Simulation summary

* BiSrLi (space group Pnma), temperature: 600, bands: hse06, carriers: electrons, doping: 19: strained cells' levels (r2SCAN, without spin-orbit coupling) conduction-band deformation potential 2.2 eV
* VO (space group R-3): r²SCAN largest site-resolved magnetic moment 1.57 Bohr magnetons, spontaneous magnetization 0.00 T, energy by which FM order is favored over the best competing order -159 meV per magnetic atom
* GeSi7O16 (space group P3121): HSE06, of the electrons alone, at long wavelengths double refraction 0.008, refractive index 1.532
* MnRaO₃ (space group P6₃/mmc), temperature: 300: Boltzmann equation in r2SCAN mean fractional phonon linewidth ⟨Γ/ω⟩ at T = 300 K from r²SCAN 1.5 %, relative coherence contribution to the lattice thermal conductivity at 300 K (BTE, r2SCAN) 0.95 %
* VSn₂GaO₆ (space group R3): r²SCAN calculated density 6.44 g/cm3, E_compound − E_competing phases 226 meV/atom, E_coh per atom 4.91 eV/atom
* Hf₂CaO₅ (space group P2₁/c): r²SCAN bulk modulus B 196 GPa
* Cs2Na2Se (space group R-3m): GGA-PBEsol magnetic moment per atom 0.00 μ_B/atom
* Bi2TeS2 (space group R-3m): r2SCAN+rVV10 calculated density 7.00 g/cm3, E_coh per atom 3.06 eV/atom
* SnTi₃O₈ (space group Immm), (011) surface plane: r2SCAN+rVV10 surface energy γ 1.27 J/m^2
* TiGeO4 (space group Cmmm): an optimally tuned hybrid (PBE-based) tuned short-range Fock exchange fraction α 24.5 %, spread Ω of the Wannier function used in the optimal tuning 0.91 Å²
* SnPo (space group P6₃/mmc): HSE06 with spin-orbit coupling HSE06+SOC band gap 0.00 eV, signed inversion gap at the HSE06 level (positive if normal, negative if inverted) -1.60 eV, topological gap (HSE06) 0.00 eV
* In₂Re₇Y₃ (space group R-3m): r²SCAN bulk modulus B 194 GPa
* Na₂SeS₄ (space group Pnma): r²SCAN calculated density 2.46 g/cm3, E_compound − E_competing phases 37 meV/atom, E_coh per atom 2.93 eV/atom
* ordered KTa₀.₅Nb₀.₅O₃ (space group R3m): G0W0@r2SCAN G0W0 Fermi surface complexity factor for electrons 1.4, electron effective mass m* from single-shot GW along the axis of smallest mass 0.75 m_e, G0W0 electron effective mass along the heaviest direction 1.04 m_e, assured electron complexity factor (G0W0) 1.4, assured G0W0 electron DOS effective mass 1.18 m_e
* CaBaPCl (space group R3m): r²SCAN G-modulus 16 GPa, elastic modulus 41 GPa
* InRhSm (space group P-62m): r²SCAN (remark: 4f moments left out) magnetic moment per atom 0.00 μ_B/atom
* Au3NbTe4 (space group P-43m): HSE computed VBM–CBM gap 1.57 eV
* Rb2SrBeI4Br2 (space group Cmc21): r²SCAN computed VBM–CBM gap 4.65 eV
* InNaP (space group C2/m): r²SCAN magnetic moment per atom 0.00 μ_B/atom
* AgMg₂Li (space group Fm-3m): r²SCAN magnetic moment per atom 0.00 μ_B/atom
* ZnS (space group Pnma): r2SCAN+D4 mean atomic volume 20.6 Å³ per atom [observed: ZnS (10-layer polytype, P63mc): volume 19.76 Å³/atom (diffraction)]
* HfBaP₂ (space group R-3m), (10-14) surface plane: r²SCAN workfunction 3.39 eV
* Mg₂Na₂N (space group R-3m): linear response in r2SCAN electron-phonon mass enhancement parameter λ at the r2SCAN level 0.23
* SnZnSbP (space group Cc): HSE computed VBM–CBM gap 0.93 eV